Calculations on PbHg2S3 in Cc with HSE06 (remark: doubtful: it relaxed to a cell whose proportions differ from the given one's by over 8%) yield a calculated direct band gap of 2.162 eV and a hole effective mass (harmonic mean over directions) of 1.158 m₀.
With DD-r2SCANH, we obtain for GaAlN2 in Cm (+2.25% uniaxial strain along [100]) a calculated direct band gap of 4.867 eV.
With evGW0@PBEsol, we obtain for HfSn2S5Se in Cm (-3% strain applied along the [001] axis) a calculated direct band gap of 1.729 eV.
Calculations on BeCd3S2Se2 in R3m (on the lattice of BeZn3S2Se2) with SG4 yield a calculated direct band gap of 1.335 eV.
With LDA, we obtain for SrHOBr in P63mc a calculated direct band gap of 4.377 eV.
Calculations on TiZr3SSe7 in P3m1 ((0001)-plane biaxial strain: +1%) with HISS+SOC yield a calculated direct band gap of 1.135 eV.
With HSE06+D3, we obtain for GaCl2Br in C2/m (at a pressure of 6 GPa) a calculated direct band gap of 5.139 eV.
Calculations on CdZn3SSe3 in P3m1 with HSE06 yield a calculated direct band gap of 1.890 eV.
Calculations on PtSiS in Pca21 (at a pressure of 5 GPa) with r2SCAN0 yield a calculated direct band gap of 3.308 eV.
Calculations on Cs2PtF4Cl2 in I4/mmm (-2% strain applied along the [001] axis) with WC yield a calculated direct band gap of 1.687 eV.
With HSE06, we obtain for BaSe2S in Cc a calculated direct band gap of 2.816 eV.
When Mg3CdTe4 (alloy, F-43m) is measured, the band gap is 2.8 eV (film). Calculations on Mg3CdTe4 in P-43m (-1.5% strain applied along the [111] axis) with r²SCAN yield a calculated direct band gap of 2.336 eV.
Calculations on Cd6S5Se in R3m with rev-vdW-DF2 yield a calculated direct band gap of 0.617 eV.
Calculations on CsMg2Hg2As3 in Pmmm with PBEsol+D3(BJ) (remark: doubtful: the gap is so narrow that the bands may be crossed or inverted) yield a calculated direct band gap of 0.090 eV.
With HSE06, we obtain for AlPO4 in Cmmm a calculated direct band gap of 5.294 eV.
Measurements on YN (Fm-3m) find a smallest direct gap of 1.45 eV (powder, optical absorption edge). Calculations on YN in P63/mmc with DD-r2SCANH yield a calculated direct band gap of 2.229 eV.
Experiment gives unstrained Ag2CdGeS4 (orthorhombic, Pna2_1, Pna21) a band gap of 2.32 eV. With B3LYP, we obtain for Ag2CdGeS4 in I-42m (-1% uniaxial strain along [100]) a calculated direct band gap of 1.936 eV.
With HSE06, we obtain for BaBe2As2 in I4/mmm (lattice parameters set to BaBe2P2 values) a calculated direct band gap of 0.585 eV.
With HSE06, we obtain for Cs4PdPtH4 in Cmmm a calculated direct band gap of 1.926 eV.
Calculations on half-Heusler ScPtSb ((110)-plane biaxial strain: -1%) with HSE06 yield a calculated direct band gap of 1.336 eV.
Calculations on AlGaP2O8 in Cm (lattice parameters set to AlGaV2O8 values) with r2SCAN+D3(BJ) yield a calculated direct band gap of 2.704 eV.
With r²SCAN, we obtain for LiZnP in F-43m (-3% biaxial strain in the (111) plane) a calculated direct band gap of 2.208 eV.
With r²SCAN, we obtain for TiSi5C6 in P3m1 a calculated direct band gap of 1.455 eV.
With DD-r2SCANH, we obtain for PbGe2Te3 in Cm ((001)-plane biaxial strain: +2%) a calculated direct band gap of 1.205 eV.